First-principles data

When CaGa2Sb2O7 (R32, No. 155) is calculated with PBEsol+D3(BJ), the calculated band-gap energy is 3.10 eV.
When LiHfRhGe (F-43m, No. 216) is calculated with MS1, the calculated band-gap energy is 1.69 eV.
We ran DFT-HSE06 on Al3B2P3As2 (R3m) (+1.5% biaxial strain in the (0001) plane) and found that its unit-cell edge length a is 3.713 angstrom, its cell length c is 45.55 angstrom, its crystal density is 3.162 g cm⁻³, its average nearest-neighbor distance ⟨dNN⟩ is 2.190 angstrom, its minimum first-shell distance around As is 2.075 angstrom and its longest As–neighbour distance in the first coordination sphere is 2.467 angstrom.
We ran PET-MAD-S 1.6 (machine-learned potential) on HfSnGe2O8 (Pmmm) (remark: without LO-TO splitting) and found that its highest optical phonon frequency at Γ is 830 1/cm.
When L12 PtNi3 (Pm-3m, No. 221) is calculated with DFT-r2SCAN (remark: without LO-TO splitting), the highest optical phonon frequency at Γ is 258 1/cm.
We ran TM on GaAlO3 (R-3) and found that its E_form is -2.56 eV per atom.
We ran r2SCAN+D3(BJ) on Ga4Te3Se (Pm, No. 6) and found that its E_form is -0.48 eV per atom.
We ran DFT-HSE06 on MgGeAs2O8 (C2/m) and found that its average volume per atom is 11.4 Å3/atom.
Measurements on unstrained CeO2 (Fm-3m) find a volume of 13.20 Å³/atom (diffraction). When ceria (CeO2) (+2% biaxial strain in the (001) plane) is calculated with DFT-r2SCAN, the average volume per atom is 13.8 Å3/atom.
We ran OFR2 on ZrSi2O6 (C2/m, No. 12) and found that its calculated band-gap energy is 3.91 eV.
We ran PBE0 on CsBrCl2 (R-3m) and found that its lowest optical-branch frequency at the BZ center (negative for an imaginary mode) is 47.91 1/cm.
When W2TaVC4 (R-3m, No. 166) is calculated with SG4, the E_form is -0.21 eV per atom.